DFT results

In4Sn (space group C2/m) (+1.5% biaxial strain in the (001) plane) was studied in rev-vdW-DF2, where its density of states within about 0.2 eV of the Fermi level equals 0.473 states/eV per atom and its mean in-plane stress, positive in tension equals 1.050 GPa.
Within r²SCAN, Li2ScBiTe4 (space group P2/m) is found to have a formation energy of -0.98 eV/atom.
Within SevenNet-l3i5 (machine-learned potential), monoclinic AlNbO4 (space group C2/m) (-1.5% axial strain in the [010] direction) is found to have an energy relative to the unstrained cell of 2.019 meV/atom and a uniaxial stress, positive in tension of -3.524 GPa.
Within r²SCAN, Ba3InN (space group Pm-3m) is found to have a volume of 34.8 Å³/atom.
MnGa2S4 (space group I-4) (+3% biaxial strain in the (001) plane) was studied in r2SCAN+rVV10, where its volume equals 21.9 Å³/atom. Measurements on unstrained MnGa2S4 (C2/c) find a volume of 20.77 Å³/atom (diffraction).
Within HSEsol, Cd3In (space group Pm-3m) is found to have a density of states within about 0.2 eV of the Fermi level of 0.262 states/eV per atom and a mean Fermi velocity of 15.50 10⁵ m/s.
Within r²SCAN, B2PSb (space group R3m) (+3% biaxial strain in the (0001) plane) is found to have an energy relative to the unstrained cell of 25.09 meV/atom and a mean in-plane stress, positive in tension of 8.577 GPa.
Within HISS, Au2SnSTe2 (space group P3m1) (remark: without LO-TO splitting) is found to have a highest zone-center phonon of 177 cm-1.
Within r2SCAN+SOC, K2PtS2 (space group Immm) is found to have a volume of 24.2 Å³/atom. When it is measured, the volume is 23.82 Å³/atom (diffraction).
Within PET-OMat-S (machine-learned potential), Hf2P2TeSe (space group Imm2) is found to have a shear modulus (Hill average) of 53.84 GPa, a Young's modulus (Hill average) of 134.3 GPa, a Poisson's ratio (Hill average) of 0.247, a longitudinal speed of sound in a polycrystal of 4.330 km/s, a transverse speed of sound in a polycrystal of 2.510 km/s and an elastic Debye temperature of 304.2 K.
Within rigid-ion Morse (force field), BaSrCu4O4 (space group I-4m2) (remark: doubtful: it relaxed to a cell whose proportions differ from the given one's by over 8%) is found to have a highest zone-centre vibration of the computed cell of 663.5 cm⁻¹ and an energy of mixing from BaCu2O2 and SrCu2O2 in the I41/amd structure of 11.37 meV/atom.
Within LAK, Li4GaBr5 (space group I4/m) (remark: doubtful: it includes the strain energy of another functional's geometry) is found to have a formation energy of -1.58 eV/atom.
Within r²SCAN, Al3PAs2 (space group P63mc) is found to have a calculated band gap of 2.02 eV.
Ti2NiAu (space group P4mm) (under biaxial strain of +2.4% in the (100) plane) was studied in SCAN, where its density of states within about 0.2 eV of the Fermi level equals 0.757 states/eV per atom and its mean Fermi velocity equals 2.912 10⁵ m/s.
Within DD-r2SCANH, Na2SrPbBr6 (space group R3) is found to have a calculated band gap of 6.16 eV.
Within optB86b-vdW, SrPtSn2Si (space group I4mm) is found to have a formation energy of -0.64 eV/atom.
SiGeSb (space group P-3m1) was studied in r²SCAN, where its density of states within about 0.2 eV of the Fermi level equals 0.013 states/eV per atom.
Within PBEsol, LiLa2CuO2S2 (space group P-4m2) is found to have a hole mass (harmonic mean over directions) of 0.721 m_e, a shear modulus (Hill average) of 46.05 GPa, a Young's modulus (Hill average) of 116.5 GPa, an elastic constant C11 of 174.9 GPa and an elastic constant C12 of 42.78 GPa.
Within HSE06, In7P2As2Sb3 (space group R3m) (-2.4% axial strain in the [0001] direction) is found to have a calculated band gap of 0.00 eV.
NbMoN2 (space group Pnnm) was studied in HSE06 (remark: doubtful: it includes the strain energy of another functional's geometry), where its formation energy equals -0.75 eV/atom.
YZnPO (space group P4/nmm) was studied in evGW0@r2SCAN, where its calculated smallest direct gap equals 2.120 eV.
Within optB88-vdW, NaLuPo2 (space group R-3m) is found to have a volume of 32.9 Å³/atom.
Be4Se3O (space group P-43m) was studied in PBEsol, where its hole mass (harmonic mean over directions) equals 0.459 m_e, its shear modulus (Hill average) equals 66.12 GPa, its Young's modulus (Hill average) equals 161.9 GPa, its elastic constant C11 equals 161.2 GPa and its elastic constant C12 equals 66.10 GPa.
TlIn3H4S4 (space group P1) was studied in rVV10, where its formation energy equals -0.33 eV/atom.
Ag3Ge (space group Pm-3m) was studied in PET-OMAD-S (machine-learned potential), where its volume equals 16.8 Å³/atom.
Hg4SSeTe2 (space group Amm2) was studied in OFR2, where its volume equals 31.0 Å³/atom.
BaCaCu2P2 (space group P-3m1) was studied in HISS, where its volume equals 20.8 Å³/atom.
Mg5HgO6 (space group P-6m2) was studied in LDA, where its electron effective mass equals 0.25 m_e.
Within MS0, RbKCl2F2 (space group Cmcm) is found to have a volume of 23.8 Å³/atom.
Within MVS, Ba6ZrO8 (space group Fm-3m) is found to have a calculated band gap of 3.29 eV.
Within rMS-RPBEl, LaRu2As2 (space group I4/mmm) is found to have a density of states within about 0.2 eV of the Fermi level of 0.464 states/eV per atom.
zinc blende AlP (+2.4% axial strain in the [111] direction) was studied in r2SCAN+D3(BJ)-ATM (remark: without LO-TO splitting), where its highest zone-center phonon equals 440 cm-1. In experiments on unstrained AlP (F-43m), the zone-centre TO phonon is 13.2 THz.